Calculated properties

With r2SCAN+D3, we obtain for rock-salt TiC (Fm-3m) a bulk modulus K of 271 GPa. Experiment gives TiC (Fm-3m) a bulk modulus of 242 GPa (cubic, polycrystal, 293 K).
With BLYP, we obtain for CaMn2O4 (Pbcm) an a-axis lattice constant of 3.321 Å, a b-axis lattice constant of 10.290 Å and a c of 9.758 Å. As measured, it has a = 3.159, b = 9.996, c = 9.678 Å (300 K, diffraction, on the paper's own axes).
With QSGW with the vertex, we obtain for Li2SO4·H2O (P21) (using the r²SCAN-relaxed structure) a calculated band gap of 10.94 eV.
Calculations on Ga4SnS7 (Pc) with rVV10 yield an enthalpy of formation of -0.68 eV per atom.
With optB86b-vdW, we obtain for Ba6Al4(B6O13)(B6O14)(BO3)2 (P-1) an a-axis lattice constant of 7.034 Å, a b-axis lattice constant of 13.881 Å, a c of 14.748 Å, a unit-cell parameter α of 86.31 °, a crystallographic angle β of 89.08 ° and a unit cell angle ∠(a, b) of 83.33 °.
With GGA-PBE, we obtain for pyrochlore Y2Ti2O7 an enthalpy of formation of -3.33 eV per atom. As measured, it has a formation enthalpy of -3870 kJ/mol (powder, 298.15 K, oxide melt solution calorimetry).
With SCAN, we obtain for LaCuOS (P4/nmm) an enthalpy of formation of -2.29 eV per atom.
With HSE06 with spin-orbit coupling, we obtain for 2H-MoSe2 (after r2SCAN+rVV10 structural relaxation) a calculated minimum direct energy gap of 1.73 eV. Experimentally, it has a smallest direct gap of 1.42 eV (bulk).
Calculations on BaCu2GeS4 (P3121) with B3LYP yield an enthalpy of formation of -1.00 eV per atom.
Calculations on Mg3Cd (P63/mmc) with GGA-PBE yield an a-axis lattice constant of 6.342 Å and a c of 5.035 Å. When it is measured, a = 6.31, c = 5.08 Å (D0_19).
With PBE+D3, we obtain for LaRu4Sb12 (Im-3) an a-axis lattice constant of 9.278 Å. In experiments on it, a = 9.277 Å (single crystal).
Calculations on LiSrBO3 (P21/c) (using the r²SCAN-relaxed structure) with an optimally tuned hybrid with spin-orbit coupling yield a calculated band gap of 7.98 eV. As measured, LiSrBO3 (P21/c) has an optical gap of 5.81 eV (powder, Gd-doped phosphor study, sol-gel, diffuse reflectance).